DFT results

* InAl3As4 [P-4m2], neutral Al vacancy (site 1 of 3), 32-atom cell, from the pure elements: DFT (LDA) (remark: doubtful: it includes the strain energy of another functional's geometry) defect formation energy 4.04 eV
* hP16-WB3 [P63/mmc]: DFT-r2SCAN lattice constant a 5.182 Å, lattice constant c 6.297 Å [observed: a = 5.199, c = 6.347 Å (hexagonal, 300 K, powder X-ray diffraction)]
* Sn₃TeSe₃ [P2₁/m], neutral Se(Te) center, supercell of 28 atoms: DFT-HSE06 density of states within about 0.4 eV of the Fermi level 0.275 states/eV per atom
* Pt3TeS4Se, P substituting for S (site 1 of 2) in a sheet, 1 in 16: DFT-HSE06 (remark: doubtful) work function 5.25 eV
* HgZnSSe [P2221]: DFT-PBEsol bulk modulus 63 GPa
* Pt₃Ni₂CuAl₉ [P3m1]: HISS density of states within about 0.4 eV of the Fermi level 0.156 states/eV per atom
* NbWMo3 [I4mm], (100) surface, 7.9 Å film: DFT-HSE06 calculated band gap 0.00 eV
* alpha-Ta2C [P-3m1], Ga substituting for Ta, 1 in 18: optPBE-vdW density of states within about 0.4 eV of the Fermi level 0.312 states/eV per atom
* SrSiO₃ [Pm-3m], Re(Si) center, 1 of 8 replaced: DFT-PBEsol calculated gap between filled and empty levels 1.094 eV
* CoNi₅(100) surface [Cmmm], 10.4 Å thin film: EAM (force field) surface energy 2.29 J/m²
* AuGaTe₃(010) surface [P-1], 19.2 Å thin film: HISS ionization potential 5.03 eV
* CoCuAl₂(110) surface [Fm-3m], 8.2 Å thin film: DFT (LDA) work function 4.87 eV
* BaAu2AlSn [P4/nmm], neutral Al vacancy, 30-atom cell: DFT-r2SCAN density of states within about 0.4 eV of the Fermi level 0.384 states/eV per atom
* Zr₅Si₄ [P6₃/mcm], neutral V(Zr) center (7-fold site), supercell of 36 atoms: BEEF-vdW density of states within about 0.4 eV of the Fermi level 0.592 states/eV per atom
* Rb₂NiH₄(100) surface [I4/mmm], 14.6 Å thin film: DFT-r2SCAN calculated smallest direct gap 1.466 eV
* RbNiInCl₆(11-20) surface [P312], 6.3 Å thin film: PBEsol+SOC net moment 0.22 μB per atom
* HfTiMo₂N₄ [C2/m]: DFT-PBEsol energy of formation -1.07 eV per atom
* Ti₃Sb(111) surface [Pm-3m], 4.7 Å thin film: rMS-RPBEl density of states within about 0.2 eV of the Fermi level 1.498 states/eV per atom
* Mn₂Zn₅(001) surface [C2/c], 10.2 Å thin film: HISS (remark: not the ground state) calculated band gap 0.00 eV
* ZnP₂ [Pna2₁]: DFT-r2SCAN volume 19.6 Å³ per atom [observed: ZnP2 (P43212): volume = 19.82 Å³/atom (diffraction)]
* LaCu₂F₆(110) surface [C2/m], 3.7 Å thin film: DFT-r2SCAN ionization potential 4.85 eV
* Ti₂FeRh₅B₂ [P4/mbm], neutral V(B) center, supercell of 40 atoms: DFT-PBEsol density of states within about 0.4 eV of the Fermi level 0.717 states/eV per atom, largest spin moment on one atom 3.122 μB
* La₆GeTe₅(010) surface [C2/m], 6.7 Å thin film: DFT-HSE06 work function 2.79 eV
* YCuBi₂(100) surface [P4/nmm], 6.7 Å thin film: N12 density of states within about 0.2 eV of the Fermi level 0.475 states/eV per atom
* KMnCl₃(100) surface [P4/mbm], 10.3 Å thin film: TPSS (remark: not the ground state; doubtful: it includes the strain energy of another functional's geometry) surface energy 0.14 J/m²
* NbV₄W₅(110) surface [P4/mmm], 8.7 Å thin film: r2SCAN+SOC (remark: doubtful: it includes the strain energy of another functional's geometry) surface energy 3.02 J/m²
* MgY₂S₃ [P-3m1]: DFT-PBEsol volume 19.5 Å³ per atom
* Sr₄RuGaO₈ [Cmmm]: r2SCAN+D3(BJ)-ATM (remark: not the ground state) largest spin moment on one atom 1.711 μB
* NiCo₂S₄ [I4₁/amd], Fe(Ni) center, 1 of 4 replaced: MS0 (remark: doubtful: it includes the strain energy of another functional's geometry) substitution energy 0.44 eV
* MgY₂In₉ [P4/mmm], neutral Y(In) center (site 1 of 4), pure-element reservoirs, 24-atom supercell: DFT-PBEsol defect formation energy -0.80 eV
* Ag₂Au₆Al [Immm]: r2SCAN+SOC (remark: doubtful: the cell and its end members may not have kept one structure) energy of mixing from Ag8Al and Au8Al in the I4/mmm structure -44.72 meV/atom
* Fe₄RhPt [F-43m], neutral Oᵢ center, supercell of 24 atoms: r2SCAN+rVV10 density of states within about 0.4 eV of the Fermi level 0.597 states/eV per atom, spin polarisation near the Fermi level -42.77 %, net spin moment of the cell 50.21 μB, largest spin moment on one atom 3.024 μB